Calculated properties

crystal	space group	case	theory	volume [Å³/atom]	expt.
BaHfTi₂O₇	No. 74	16 GPa	r2SCAN	11.4	-
ZrHf₄Nb₃N₈	No. 160	10 GPa	r2SCAN	11.0	-
Ni	Fm-3m	-	PET-OMat-S (machine-learned potential)	10.8	volume 10.94 Å³/atom (diffraction)
Ba2TiSnO6	P4/mmm	-	rigid-ion Morse (force field)	13.4	-
SnWTe4	P2/m	at 4 GPa	vdW-DF-C09	26.8	-
magnesium titanium trioxide	No. 160	-	rigid-ion Morse (force field)	11.4	MgTiO3 (R-3): volume 10.25 Å³/atom (diffraction)
AgCuCr₂Se₄	No. 8	under biaxial strain of +2% in the (001) plane	MACE-MPA-0 (machine-learned potential)	21.1	-
BiAlO3	R3m	+1% biaxial strain in the (0001) plane	PET-OMat-S (machine-learned potential)	11.7	-
wurtzite CdS	P63mc	-	PET-OMAD-S (machine-learned potential)	24.8	volume 25.12 Å³/atom (diffraction)
B2 TiRu	No. 221	-	PBEsol	14.1	volume 14.42 Å³/atom (diffraction)
tetragonal rutile tin(IV) oxide	-	under biaxial strain of -1.2% in the (110) plane	LAK	12.0	unstrained SnO2 (P42/mnm): volume 11.97 Å³/atom (diffraction)
quicksilver	No. 191	+1.6% uniaxial strain parallel to [0001]	PBE	30.0	unstrained Hg (P21/c): volume 45.13 Å³/atom (diffraction)
TiCo	No. 129	-	SevenNet-l3i5 (machine-learned potential)	13.6	-
Ba₂ZrTiO₆	No. 123	-3% uniaxial strain parallel to [110]	rigid-ion Morse (force field)	13.6	-
Pd₂GeSi	No. 11	-	PET-OMat-S (machine-learned potential)	15.9	-
InScO3	R32	-	PET-OMat-S (machine-learned potential)	12.6	-
ZnSnO₂	No. 6	16 GPa	r2SCAN	12.5	-
TaW	No. 166	-	PBE	17.1	-
WSiAs	No. 129	-	PBEsol	15.2	-
Sr₂TiRuO₆	No. 87	-	PBE	12.3	-
Hf2ZrTiO8	Cm	-	PET-OMAD-S (machine-learned potential)	10.3	-
Ti₄AlInN₂	No. 187	-	PET-OMAD-S (machine-learned potential)	13.4	-
scandium monoarsenide	No. 216	-	LDA	26.8	ScAs (Fm-3m): volume 20.39 Å³/atom (diffraction)
elemental selenium	No. 12	-	LDA	22.5	Se (P21/c): volume 30.28 Å³/atom (diffraction)